When ε-TiH2 in I4/mmm (at 12 GPa) is calculated with DFT (PBEsol), the density of states within about 0.2 eV of the Fermi energy is 0.290 states/eV per atom, the ⟨vF⟩ is 2.924 10⁵ m/s, the isotropic shear modulus μ (Hill approximation) is 38.55 GPa, the VRH Young's modulus is 108.5 GPa, the elastic modulus C11 is 315.7 GPa and the elastic modulus C12 is 139.6 GPa.

We ran DFT (PBE) on hcp Li in P63/mmc and found that its density of states within about 0.2 eV of the Fermi energy is 0.492 states/eV per atom, its ⟨vF⟩ is 7.645 10⁵ m/s, its isotropic shear modulus μ (Hill approximation) is 4.54 GPa, its VRH Young's modulus is 12.29 GPa, its elastic modulus C11 is 21.23 GPa and its elastic modulus C12 is 16.18 GPa. When Li (bcc, Im-3m) is measured, the Young's modulus is 11.7 GPa. When Li (phase not stated) is measured, the shear modulus is 4.2 GPa (83 K, low reliability).

We ran DFT (PBEsol) on InAuPdAg in P3m1, #156 and found that its elastic modulus C44 is 39.18 GPa, its directionally averaged bare plasma frequency is 6.233 eV, its intraband plasma energy for polarisation parallel to the basal plane is 6.335 eV, its free-carrier plasma energy in the c direction is 6.022 eV, its direction-averaged resistivity scaling figure of merit (ρ0λ) is 12.83 10⁻¹⁶ Ω m² and its in-plane ρ0 × λ (⊥ c) is 12.74 10⁻¹⁶ Ω m².

We ran DFT (PBEsol) on δ-Al3Ni2 in P-3m1 (+2% uniaxial strain along [0001]) and found that its phonon-limited in-plane resistivity ρab at 300 K is 4.778 μΩ·cm, its e-ph resistivity at 300 K (I ∥ c) is 6.886 μΩ·cm, its dimensionless electron–phonon coupling λel-ph is 0.139 and its electron mean free path (EMFP) at 300 K is 28.17 nm.

When GaAlAs2 in P3m1 is calculated with DFT (PBEsol), the volume per atom is 23 Å3/atom.

We ran HSE06@PBE on half-Heusler yttrium platinum antimonide (at 0.5 GPa) and found that its computed Eg is 0.8 eV. When YPtSb (F-43m) at ambient pressure is measured, the band gap is 0.16 eV (high-temperature resistivity).

When B2 ZrRu is calculated with r2SCAN meta-GGA, the elastic-constant Debye temperature TD is 397.9 K.

When fluorite-type PtSn2 in Fm-3m, #225 (uniaxial strain ε = +3% along [111]) is calculated with DFT (PBEsol), the in-plane ρ0 × λ (⊥ c) is 13.95 10⁻¹⁶ Ω m², the ρλ along the c-axis is 13.07 10⁻¹⁶ Ω m², the strain energy is 4.720 meV atom⁻¹ and the applied uniaxial stress (σ > 0 for tension) is 2.177 GPa.

When rock-salt niobium monocarbide ((001) in-plane biaxial strain of +0.8%) is calculated with DFT (PBEsol), the in-plane ρ0 × λ (⊥ c) is 7.168 10⁻¹⁶ Ω m², the ρλ along the c-axis is 7.194 10⁻¹⁶ Ω m², the strain energy is 3.255 meV atom⁻¹ and the average in-plane normal stress (+ tensile, − compressive) is 5.787 GPa.

When zinc-blende aluminium phosphide (at 4.5 GPa) is calculated with DFT (PBEsol), the unit-cell edge length a is 5.384 angstrom, the ρ is 2.467 g/cm³, the average nearest-neighbor distance is 2.331 angstrom, the minimum first-shell coordination distance d_min of P is 2.331 angstrom, the maximum first-shell bond length around phosphorus is 2.331 angstrom and the relative change in volume ΔV/V0 is -4.604 %. When AlP (sphalerite, F-43m) at ambient pressure is measured, a = 5.451 Å (298 K). When AlP (zincblende, F-43m) at ambient pressure is measured, the density is 2.424 g/cm³ (calculated from crystal structure).

We ran DFT (PBEsol) on Li2PdSb in F-43m, #216 (cell parameters taken from Li2PdAl) and found that its average nearest-neighbor distance is 2.613 angstrom and its avg. NN distance at the Sb site (8 neighbors) is 2.613 angstrom.

When stishovite (silicon dioxide) in P4_2/mnm, #136 is calculated with PET-MAD-S 1.6 (machine-learned potential), the volume per atom is 8 Å3/atom. When SiO2 (P42/mnm) is measured, the volume is 7.76 Å³/atom (diffraction).

We ran DFT (PBEsol) on Ga2AlN3 in I-4m2, #119 and found that its average electron effective mass is 0.21 m0.

When InGaAlN3 in P3m1, #156 ((0001) in-plane biaxial strain of -2.4%) is calculated with PET-MAD-S 1.6+D3(BJ) (machine-learned potential), the strain energy is 17.89 meV atom⁻¹ and the average in-plane normal stress (+ tensile, − compressive) is -10.06 GPa.

We ran DFT-LDA on ordered PbTe0.5S0.5 in P4/mmm, #123 (remark: doubtful: the cell and its end members may not have kept one structure) and found that its ΔE_mix vs. Fm-3m PbTe and Fm-3m PbS is 89.61 meV atom⁻¹.

When Heusler HfPd2Al in Fm-3m, #225 (at 16 GPa) is calculated with PET-OMAD-S (machine-learned potential), the vL (polycrystal) is 4.882 km s⁻¹, the transverse acoustic velocity vT in polycrystalline form is 1.790 km s⁻¹ and the elastic-constant Debye temperature TD is 246.8 K. When HfPd2Al (cubic Heusler, Fm-3m) at ambient pressure is measured, the Debye temperature is 177 K (calorimetric, heat capacity).